{"compound": "chalcopyrite CuBS₂", "method": "DFT-LDA", "V/N [Å³ per atom]": 13.5}
{"compound": "ordered Si₀.₅Ge₀.₃Sn₀.₂", "space_group": "Cm", "method": "MACE-MPA-0 (machine-learned potential)", "V/N [Å³ per atom]": 23.8}
{"compound": "ordered Mg₀.₂₅Cd₀.₂₅Hg₀.₅S", "space_group": "I4̄2m", "method": "r2SCAN meta-GGA", "V/N [Å³ per atom]": 25.1}
{"compound": "TaSn", "space_group": "P2₁3", "method": "SevenNet-0 (machine-learned potential)", "V/N [Å³ per atom]": 20.5}
{"compound": "MgZnHg2Te4", "space_group": "Fmm2", "method": "PET-OMAD-S (machine-learned potential)", "V/N [Å³ per atom]": 32.5}
{"compound": "ordered MoSe₁.₅Te₀.₅", "space_group": "P2/m", "method": "r2SCAN+D3(BJ)", "V/N [Å³ per atom]": 21.7}
{"compound": "Nb2MoWO10", "space_group": "P-4m2", "method": "CHGNet 0.3.0 (machine-learned potential)", "V/N [Å³ per atom]": 15.0}
{"compound": "L10 AuCu", "space_group": "P4/mmm", "method": "DFT (PBEsol)", "V/N [Å³ per atom]": 14.2, "expt.": "volume = 14.39 Å³/atom (diffraction)"}
{"compound": "BaPtIn₂", "space_group": "Cmcm", "method": "DFT (PBEsol)", "V/N [Å³ per atom]": 25.8}
{"compound": "Sc2Cu2Sn", "space_group": "Cmmm", "method": "r2SCAN+SOC", "V/N [Å³ per atom]": 18.2}
{"compound": "Sr3ZnTaNbO9", "space_group": "P3m1", "method": "HSE06 hybrid DFT", "V/N [Å³ per atom]": 13.0}
{"compound": "LaMoO₄", "space_group": "I4₁/amd", "method": "DFT (PBEsol)", "V/N [Å³ per atom]": 15.9}
{"compound": "Hf₂VZn", "space_group": "P4/mmm", "method": "r2SCAN meta-GGA", "V/N [Å³ per atom]": 17.9}
{"compound": "NbMo₅", "space_group": "C2/m", "method": "r2SCAN+SOC", "V/N [Å³ per atom]": 16.0}
{"compound": "Sr6ZrO8", "space_group": "Fm-3m", "method": "DFT (PBEsol)", "V/N [Å³ per atom]": 17.1}
{"compound": "Pd₄Ag₃", "space_group": "I4/mmm", "method": "EAM (force field)", "V/N [Å³ per atom]": 15.7}
{"compound": "ordered Ba₀.₅Sr₀.₅SnN₂", "space_group": "I4̄", "method": "AM05", "V/N [Å³ per atom]": 17.7}
{"compound": "Sc₂GeSe", "space_group": "P4/mmm", "method": "r2SCAN meta-GGA", "V/N [Å³ per atom]": 20.7}
{"compound": "ordered Rb₃Ta₀.₅Nb₀.₅Se₃Te", "space_group": "Cm", "method": "HSE06 hybrid DFT", "V/N [Å³ per atom]": 39.1}
{"compound": "Cs₂Br₂ClF₃", "space_group": "P3m1", "method": "SevenNet-l3i5+D3(BJ) (machine-learned potential)", "remark": "doubtful: it relaxed to a cell whose proportions differ from the given one's by over 8%", "V/N [Å³ per atom]": 34.2}
{"compound": "Ge₂Bi₂Se₅", "space_group": "P3̄m1", "method": "r2SCAN+rVV10", "V/N [Å³ per atom]": 25.9}
{"compound": "AgHg₃BiO₆", "space_group": "R3̄c", "method": "SCAN+rVV10", "V/N [Å³ per atom]": 15.8}
{"compound": "strontium selenate (SrSeO₄)", "space_group": "Cmcm", "method": "DFT (PBEsol)", "V/N [Å³ per atom]": 15.7, "expt.": "SrSeO4 (P21/c): volume = 14.52 Å³/atom (diffraction)"}
{"compound": "FrCs3CuBr3", "space_group": "Amm2", "method": "DFT (PBEsol)", "V/N [Å³ per atom]": 47.2}
{"compound": "manganous sulfate (MnSO₄)", "space_group": "Cmcm", "method": "SevenNet-l3i5 (machine-learned potential)", "V/N [Å³ per atom]": 12.7, "expt.": "volume = 12.09 Å³/atom (diffraction)"}
{"compound": "Mg₃La₃Au₂In", "space_group": "P6̄2m", "method": "r2SCAN meta-GGA", "V/N [Å³ per atom]": 26.1}
{"compound": "Li₂NbVS₄", "space_group": "Amm2", "method": "DFT (PBEsol)", "remark": "doubtful: it relaxed to a cell whose proportions differ from the given one's by over 8%", "V/N [Å³ per atom]": 14.7}
{"compound": "Ti₂TaFe", "space_group": "P4/mmm", "method": "r2SCAN+rVV10", "V/N [Å³ per atom]": 15.0}
{"compound": "CuAl2Se4", "space_group": "I-42m", "method": "r2SCAN meta-GGA", "V/N [Å³ per atom]": 23.4}
{"compound": "fluorite-type cobalt disilicide", "method": "r2SCAN meta-GGA", "V/N [Å³ per atom]": 12.5, "expt.": "volume = 12.87 Å³/atom (diffraction)"}
{"compound": "Ta₃V₃Pt₂", "space_group": "R32", "method": "DFT (PBEsol)", "V/N [Å³ per atom]": 15.3}
{"compound": "DyCu₂Si₂", "space_group": "I4/mmm", "method": "SevenNet-l3i5 (machine-learned potential)", "V/N [Å³ per atom]": 15.7}